CaTaN2 (I4_1/amd) was studied in HSE12s, where its volume equals 11.7 Å³ per atom.
Within PBEsol+DMFT, Hf2MnRh (P4/mmm) is found to have a largest lasting moment of a d shell in the paramagnet of 0.127 μB, a largest instantaneous moment of a d shell of 1.739 μB and a mass enhancement of the quasiparticles of 1.130.
Within r²SCAN, Zn3InBiSe6 (R3) (keeping the Zn3TlInSe6 lattice) is found to have a mean electron effective mass of 0.23 electron masses.
Within PBEsol, UPSe (P4/nmm) is found to have a formation energy of -0.95 eV per atom.
Within EAM (force field), Cu2FeAl (Fm-3m) (remark: not the ground state) is found to have a bulk modulus of 130 GPa.
Within OFR2, Hf2TiRu (P4/mmm) (biaxial ε∥ = -0.75%, (001) plane) is found to have a density of states within about 0.2 eV of the Fermi level of 1.199 states/eV per atom, a mean Fermi velocity of 3.011 10⁵ m/s, an energy relative to the unstrained cell of 1.635 meV/atom and a mean in-plane stress, positive in tension of -1.860 GPa.
Within SevenNet-l3i5 (machine-learned potential), CoTiCl6 (R-3) is found to have a bulk modulus of 18 GPa.
BaVAs2O8 (C2/m) (+1% equibiaxial strain in (001), other strain components zero) was studied in r²SCAN, where its largest spin moment on one atom equals 0.993 μB, its energy relative to the unstrained cell equals 1.239 meV/atom and its mean in-plane stress, positive in tension equals 1.774 GPa.
Within BLYP, W2Ti (Cmcm) (keeping the W2Mo lattice) is found to have a density of states within about 0.2 eV of the Fermi level of 0.888 states/eV per atom.
FeRh4ZnCd2 (P4/mmm) was studied in PBEsol (remark: not the ground state), where its elastic constant C44 equals 87.98 GPa, its Poisson's ratio (Hill average) equals 0.365, its longitudinal speed of sound in a polycrystal equals 4.885 km/s, its transverse speed of sound in a polycrystal equals 2.251 km/s and its elastic Debye temperature equals 309.5 K.
K2Mg2SbBi (I-4m2) was studied in PBEsol, where its volume equals 32.1 Å³ per atom.
Hf2VS2Se4 (P-3m1) was studied in rVV10, where its lowest optical phonon at the zone centre (negative if imaginary) equals 19.52 cm⁻¹.
NbCrMo4 (Cmmm) was studied in r²SCAN, where its volume equals 15.3 Å³ per atom.
In2Sc3AlN6 (Pm) was studied in r²SCAN, where its formation energy equals -1.25 eV per atom.
Ba2SrLu4O9 (R32) (at 20 GPa) was studied in r²SCAN, where its change in volume equals -12.07 %.
sodium iron trifluoride (Cmcm) was studied in LDA, where its density of states within about 0.2 eV of the Fermi level equals 0.721 states/eV per atom, its spin polarisation near the Fermi level equals -100 % and its largest spin moment on one atom equals 3.593 μB. In experiments on NaFeF3 (Pnma), the ordered moment is 4.246 μB (for Fe, 2 K, neutron powder diffraction).
Within PET-OMat-S (machine-learned potential), K2CrSe2 (Ibam) (remark: not the ground state) is found to have a lowest optical phonon at the zone centre (negative if imaginary) of 41.30 cm⁻¹.
Pb4HgSeTe4 (I4/mmm) was studied in PBEsol, where its lowest optical phonon at the zone centre (negative if imaginary) equals -54.86 cm⁻¹, its reflectance at 589 nm equals 65.87 %, its extinction coefficient at 589 nm equals 4.734, its refractive index at 193 nm equals 1.406 and its extinction coefficient at 193 nm equals 1.597.
Within DD-r2SCANH, BeZn2Te3 (Cmc2_1) is found to have a computed smallest direct gap of 2.908 eV and a median energy of the optical transitions of 5.811 eV.
La2PtNi3 (R-3m) was studied in HISS, where its volume equals 17.3 Å³ per atom.
GeSb (Pmna) (on the lattice of SnSb) was studied in HSE06 (remark: doubtful), where its density of states within about 0.4 eV of the Fermi level equals 0.447 states/eV per atom.
titanium carbide (P-6m2) was studied in SCAN, where its volume equals 10.7 Å³ per atom. As measured, TiC (Fm-3m) has a volume of 10.13 Å³/atom (diffraction).
Within HSE06+D3, carbon dioxide (R-3m) (under 0.5 GPa pressure) is found to have a computed band gap of 8.41 eV.
Within mBEEF, Zr2MnZn (P4/mmm) (at 7.5 GPa) is found to have a volume of 16.3 Å³ per atom.
Li2SiWO6 (R-3) (R-3 order with 0% unlike pairs) was studied in LDA, where its computed band gap equals 0.00 eV.
Within PBEsol, cesium lead bromide (R-3c) is found to have an energy relative to the Pnma structure of 10.43 meV/atom.
Within rev-vdW-DF2, ZrSn3S7Te (P3m1) is found to have a volume of 24.0 Å³ per atom.
Within Stillinger-Weber (force field), HgCd3S3Te (R3m) is found to have a volume of 26.8 Å³ per atom.
Ce2N2Cl5 (Cmmm) (at 1 GPa) was studied in HSE06, where its computed band gap equals 0.00 eV.
Within r²SCAN, In2Ga2BAs5 (Imm2) (Imm2 order with 60% unlike pairs) is found to have an energy relative to the I-4m2 order of -3.756 meV/atom.
Al4As3Sb (R3m) (+2% uniaxial strain along [0001], other dimensions held) was studied in LAK, where its hole mass (harmonic mean over directions) equals 0.276 m_e, its energy relative to the unstrained cell equals 4.352 meV/atom and its uniaxial stress, positive in tension equals 2.730 GPa.
D022 VNi3 was studied in LDA, where its density of states within about 0.2 eV of the Fermi level equals 0.640 states/eV per atom and its mean Fermi velocity equals 2.831 10⁵ m/s.